Computed values

[r²SCAN] Pa2O5H2 (#65): volume = 14.5 Å³/atom
[r²SCAN] EuMo6S8 (#2): volume = 18.9 Å³/atom [expt.: volume 18.69 Å³/atom (diffraction)]
[r2SCAN+U] GaCrAsO6 (#102): volume = 9.4 Å³/atom
[r²SCAN] Ca2CuScO3Se (#129): volume = 15.1 Å³/atom